Simulation summary

crystal, space group, case, theory, remark, result, experimental value
(10-10) trigonal SrSiV₂O₈ surface, P-3, 13.8 Å thin film, WC, -, ionization energy 8.1 eV, -
Li4ZnN2, R-3m, "(11-20) surface, 3.6 Å film", DFT-PBEsol, -, surface energy σ 0.7 J m-2, -
Bi12SnO20, I23, -, TASK, -, computed largest gap near E_F 3.759 eV; computed E_gap (HOMO-LUMO) 3.759 eV, "band gap 2.86 eV (powder, 295 K, diffuse reflectance)"
CoPt3Ni2, Cmmm, "(010) surface, 5.7 Å film", DFT-PBEsol, -, surface energy σ 2.6 J m-2, -
rhombohedral WBi₆O₁₂, R-3, "S_O (next to 1 W), on 1 of 24 sublattice sites", RS-DDH, -, computed largest gap near E_F 3.272 eV; computed E_gap (HOMO-LUMO) 3.272 eV, -
(001) triclinic Ga₂Au₈Sc surface, P-1, 14.8 Å thin film, DFT (r2SCAN), -, WF 4.7 eV, -
monoclinic MoTa₄Se₁₀, Cm, "neutral V_Ta (site 1 of 4), supercell of 45 atoms", r2SCAN+D3(BJ), -, average displacement of first-nearest-neighbor atoms away from the defect site -0.029 Å; largest atomic shift in the host crystal 0.060 Å, -
rhombohedral CdBeMg₂S₄, R3m, -, DD-r2SCANH, -, computed largest gap near E_F 4.055 eV; computed E_gap (HOMO-LUMO) 4.055 eV, -
LaPtSn2, P21/m, "Al substituting for Sn (site 1 of 3), 1 in 16", DFT-PBEsol, -, mean density of states in a window of roughly ±0.4 eV centred on E_F 0.387 states/eV per atom, -
(110) cubic AlCoRh₂ surface, Fm-3m, 4.2 Å thin film, DFT (r2SCAN), -, surface energy σ 2.0 J m-2, -
InBi₃Sb₂Te₉, -, "neutral V_Te (site 7 of 9) in a sheet, supercell of 30 atoms", MS1, -, ionization energy 4.8 eV, -
(11-20) rhombohedral ordered Ba₀.₅Sr₀.₅Cl₂ surface, R-3m, 7.5 Å thin film, PBEsol+D3(BJ), doubtful: it includes the strain energy of another functional's geometry, surface energy σ 0.5 J m-2, -